Calculated properties

Crystal & Space group & observed & Method & Result \\
\hline
Na$_2$VF$_4$ & Cmmm, #65 & - & r2SCAN+U & calculated smallest direct gap 2.49 eV \\
TlBiO$_2$ & Pmc2$_1$, #26 & - & HSE06 hybrid DFT & calculated smallest direct gap 2.62 eV \\
Hg$_3$C$_2$H$_2$ & I2$_1$3, #199 & - & HSE06+D3 & calculated smallest direct gap 3.91 eV; density ρ 3.42 g/cm^3; E$_{hull}$ (compound itself excluded from the hull) 782 meV/atom \\
UCI & C2/m, #12 & - & HSE06 hybrid DFT & calculated smallest direct gap 0.39 eV \\
K$_2$Ta$_3$Cl$_9$ & C2/m, #12 & - & HSE06 hybrid DFT & calculated smallest direct gap 1.92 eV \\
Sr$_2$AsF & I$\bar{4}$2d, #122 & - & r2SCAN meta-GGA & calculated smallest direct gap 0.95 eV \\
KHg5Br11 & C2/m & - & HSE06 hybrid DFT & calculated smallest direct gap 3.40 eV \\
OsSbP & P21/c & - & HSE06 hybrid DFT & calculated smallest direct gap 1.27 eV \\
Co2GeO4 & Fd-3m & optical gap = 3.16 eV (at an unstated temperature, by diffuse reflectance spectroscopy) & HSE06 hybrid DFT & calculated smallest direct gap 3.34 eV; density ρ 5.86 g/cm^3 \\
BaNi2Ge2O8 & P-1 & - & r2SCAN meta-GGA & calculated smallest direct gap 0.94 eV \\
Ca$_2$NbN$_3$ & Cmc2$_1$, #36 & - & DFT (PBE) & calculated smallest direct gap 2.78 eV \\
LiGaAsCl$_7$ & P6$_3$mc, #186 & - & HSE06 hybrid DFT & calculated smallest direct gap 5.05 eV \\
Ag5Hg2Cl9 & C2/m & - & HSE06 hybrid DFT & calculated smallest direct gap 2.60 eV \\
TlBiCdF$_6$ & P$\bar{6}$, #174 & - & HSE06 hybrid DFT & calculated smallest direct gap 4.06 eV; density ρ 7.99 g/cm^3; E$_{hull}$ (compound itself excluded from the hull) 54 meV/atom \\
proustite (Ag$_3$AsS$_3$) & - & smallest direct gap = 2.17 eV (optical absorption) & HSE06 hybrid DFT & calculated smallest direct gap 2.42 eV \\
LaMoO$_4$Br & P$\bar{1}$, #2 & - & HSE06 hybrid DFT & calculated smallest direct gap 3.55 eV \\